With DFT-PBEsol, we obtain for Cd substituting for In (next to 1 Ga, 2 S and 1 Se) in In2Ga2S3Se in Pm (1 in 8) a calculated width of the largest electronic gap close to E$_{F}$ of 1.245 eV and a calculated occupied-unoccupied gap of 0.000 eV.

With DFT-r2SCAN, we obtain for the point defect In$_{Zn}$ (next to 1 Se and 3 Te) in ordered ZnSe$_{0.5}$Te$_{0.5}$ in #160 (1 in every 14 substituted) an a-axis lattice constant of 4.210 Å, a lattice parameter c of 20.64 Å, an average bond length at the dopant site (4 nearest neighbors) of 2.756 Å and a lattice volume change on a per-atom basis of 3.064 %.

Calculations on HfPtSSe3 in Cm with PBE+D3(BJ) yield a V/N of 21.8 Å³/atom.

When VC (Fm-3m) is measured, the work function is 3.85 eV (298 K). Calculations on the cubic vanadium monocarbide(001) surface (d$_{slab}$ = 18.5 Å) with DFT-r2SCAN yield an E$_{vac}$ − E$_{F}$ of 4.26 eV.

With DFT (LDA), we obtain for lithium hydroxide (LiOH) in #129 a calculated energy gap of 4.17 eV.

Calculations on ordered GaP$_{0.25}$As$_{0.25}$Sb$_{0.5}$ in #8 with PET-OMat-S (machine-learned potential) yield a θ$_{D}$ from elastic constants of 292.9 K.

With DFT-PBEsol, we obtain for the point defect O$_{i}^{×}$ in BiNa$_{6}$Sb in #187 (periodic cell with 24 atoms) a displacement d$_{max}$ of the most displaced host atom of 1.190 Å.

With DFT-PBE, we obtain for NbO$_{4}$Ti in #7 a mean density of states in a window of roughly ±0.4 eV centred on E$_{F}$ of 0.517 states/eV per atom.

In experiments on AlGaO3 (alloy, R-3c), the band gap is 6.45 eV (film, XPS energy-loss onset). Calculations on the AlGaO$_{3}$(11-20) surface in #148 (d$_{slab}$ = 9.9 Å) with PBE+D3(BJ) yield a calculated energy gap of 2.14 eV.

Calculations on a (110) film of GaAlN2 (about 10 Å thick ({100} on the underlying cubic axes)) with DFT-PBEsol yield a valence band maximum below the vacuum level of 4.40 eV.

With EAM (force field), we obtain for the Al$_{5}$Ni$_{2}$(100) surface in #12 (d$_{slab}$ = 8.9 Å) a surface formation energy of 1.42 J/m2.

Calculations on a 2D form of ordered GaTe$_{0.5}$Se$_{0.5}$ in #156 (1-layer-thick film) with PBE+D3(BJ) yield a cleavage energy E$_{cl}$ of 0.31 J/m2.